Simulation summary

| Compound | Space group | Theory | Resistivity ρ at 300 K [μΩ cm] | experiment |
|---|---|---|---|---|
| potassium copper selenide KCu4Se3 | P4/mmm | DFT (r2SCAN) | 82.0 | resistivity = 180 μΩ cm (single crystal, 300 K, dc four-probe) |
| Pd-Zn compound Pd2Zn | Pnma | DFT (r2SCAN) | 6.0 | - |
| Zr-Pt-Al compound ZrPtAl | P-62c | DFT (r2SCAN) | 210.0 | - |
| Mg6Al7 | R-3m | DFT (r2SCAN) | 9.7 | - |
| Cu-Ag compound Cu7Ag | Pmmm | DFT (r2SCAN) | 2.1 | - |
| Hf-Rh-Zn-In compound HfRh4Zn2In | P4/mmm | PBEsol+SOC | 8.2 | - |
| hafnium palladium arsenide HfPdAs | P-62m | PBEsol+SOC | 97.0 | - |
| Ru7B3 | P63mc | DFT (r2SCAN) | 140.0 | - |